First-principles data

PBEsol predicts that CoPd3 [I4/mmm, tetragonal] has a net moment of 0.73 μB/atom. Measurements on CoPd3 (alloy, Fm-3m) find a saturation moment per atom of 0.85 μB (magnetic induction).
r2SCAN gives HfTiZnN [P2/m, monoclinic] (1/1 SL) a calculated band gap of 0.00 eV.
LDA predicts that a 2D form of PbZnSe2 (remark: doubtful) has an electron affinity of 2.78 eV.
PBEsol gives Tl2K2SeS [P21/c] (2 + 2 superlattice) a hole mass (harmonic mean over directions) of 1.962 m_e.